First-principles data

CoCu (space group P-6m2), -0.8% biaxial strain in the (10-10) plane; MEAM (force field); volume 12 Å³ per atom
NaMoO3 (space group R-3c), initial space group R-3c; PET-MAD-S 1.6 (machine-learned potential); volume 11 Å³ per atom
NbMoS2Se2 (space group P3m1); LAK; calculated band gap 0.0 eV
Sc2CuS3Se (space group P-6m2), -1.5% [11-20] uniaxial strain; PBE+D3(BJ); mean transverse strain 0.508 %
NbMo3N4 (space group P2/m), -0.5% [001] uniaxial strain; DFT (r2SCAN); volume 10 Å³ per atom
rock-salt PbSe (space group Fm-3m); hybrid DFT (HSE06); calculated band gap 0.7 eV [experiment: band gap 0.26 eV (295 K, optical absorption edge)]
TiRuWN3 (space group Pm); MACE-MPA-0 (machine-learned potential) (remark: without LO-TO splitting); top optical phonon 508 cm⁻¹
perovskite rubidium trifluoromanganate (space group Pm-3m), (001) plane strained biaxially by -3%; DFT-PBEsol; calculated band gap 2.3 eV
Fe2HfTiO6 (space group R3); DFT (r2SCAN); calculated band gap 0.0 eV
MgNiFe4O8 (space group R3m), (0001) plane strained biaxially by -2.4%; hybrid DFT (HSE06) (remark: not the ground state); calculated band gap 2.3 eV [experiment: MgNiFe4O8 (alloy, Fd-3m): band gap 1.92 eV (nanostructure, UV-visible spectroscopy)]
cristobalite-like boron orthophosphate, (001) plane strained biaxially by +1.5%; DFT-PBEsol (remark: without LO-TO splitting); top optical phonon 1103 cm⁻¹
hafnium germanate (HfGeO4) (space group Cmmm), -0.75% [010] uniaxial strain; DFT-PBE; longest distance from Ge to its first shell of neighbours 1.970 Å; mean transverse strain 0.049 %
L12 Fe3Ga; DFT-PBEsol; volume 12 Å³ per atom [experiment: volume 12.45 Å³/atom (diffraction)]
Ru2CoPdSi8 (space group R-3m); DFT-PBE; density 5.524 g/cm³; mean distance to the nearest neighbour 2.391 Å; lattice constant a 3.884 Å; lattice constant c 40.88 Å; mean distance from the Pd site to its 8 nearest neighbours 2.525 Å
ordered W0.5Mo0.5S1.5Se0.5 (space group P3m1), +3% equibiaxial strain in (0001), other strain components zero; PBE+D3(BJ); lowest optical phonon at the zone centre (negative if imaginary) 25.36 cm⁻¹
ordered KTa0.5Nb0.5O3 (space group P4/mmm); SevenNet-l3i5 (machine-learned potential); bulk modulus 180 GPa
ordered In0.5Al0.5P (space group F-43m); DFT-PBE; mean electron mass 0.29 electron masses
CoPd3 (space group P6_3/mmc), with the lattice vectors of CoNi3; DFT-PBEsol; net moment 0.7 μB per atom [experiment: unstrained CoPd3 (phase not stated): saturation moment per atom 0.85 μB (extrapolated to 0 K and infinite field, magnetic induction)]
IrPt2NiSi4 (space group Pm), +3% biaxial strain in the (100) plane, other dimensions held; DFT (LDA); density of states within about 0.2 eV of the Fermi level 0.282 states/eV per atom; energy relative to the unstrained cell 32.74 meV/atom; mean in-plane stress, positive in tension 12.10 GPa
Ge2Si (space group C2/m), (001) plane strained biaxially by +0.5%; SCAN; energy relative to the unstrained cell 0.558 meV/atom; mean in-plane stress, positive in tension 0.859 GPa
beta-nickel monoaluminide, under 12 GPa pressure; WC; density of states within about 0.2 eV of the Fermi level 0.386 states/eV per atom; mean Fermi velocity 7.679 10⁵ m/s
beta-sodium acid sulfate, [100]–[010] shear strain: +3.6%; SCAN; calculated smallest direct gap 6.433 eV
boron monoarsenide (BAs) (space group P6_3/mmc); revPBE; calculated band gap 0.0 eV [experiment: BAs (zincblende, F-43m): band gap 1.82 eV]
platinum (Pt) (space group Fm-3m); DFT-PBE; density of states within about 0.2 eV of the Fermi level 1.872 states/eV per atom; mean Fermi velocity 4.073 10⁵ m/s; shear modulus (Hill average) 58.61 GPa; Young's modulus (Hill average) 163.2 GPa; elastic constant C11 313.2 GPa; elastic constant C12 222.4 GPa [experiment: shear modulus 64.1 GPa, Young's modulus 168 GPa (293 K), C11 348.7 GPa (single crystal, 300 K, inelastic X-ray scattering), C12 254 GPa (extrapolated to 0 K)]
ordered Zr0.75Hf0.25O2 (space group Amm2), (001) plane strained biaxially by -0.75%; MACE-MPA-0+D3(BJ) (machine-learned potential); volume 11 Å³ per atom
Sr2HfRuO6 (space group P4/mmm); SevenNet-l3i5 (machine-learned potential); energy of formation -2.5 eV per atom
Li2SrSnS4 (space group I-42m); DFT (r2SCAN); lowest optical phonon at the zone centre (negative if imaginary) 100.2 cm⁻¹; mean electronic relative permittivity 4.655; long-wavelength refractive index (mean over directions) 2.158; birefringence (extraordinary less ordinary index) -0.027
Nb2S5 (space group C2/m); SevenNet-l3i5 (machine-learned potential) (remark: without LO-TO splitting); top optical phonon 426 cm⁻¹
In3Ga2AlSb6 (space group P3m1); DFT-PBE; volume 33 Å³ per atom
Cu2SSe (space group P-6m2); SevenNet-0 (machine-learned potential) (remark: without LO-TO splitting); top optical phonon 326 cm⁻¹
ordered In0.25Ga0.75Se (space group P3m1), +1.5% strain along [11-20], no Poisson relaxation; PET-OMat-S+D3(BJ) (machine-learned potential); energy relative to the unstrained cell 1.394 meV/atom; uniaxial stress, positive in tension 1.173 GPa
Hg2PBr (space group R3m); DFT-PBEsol; volume 29 Å³ per atom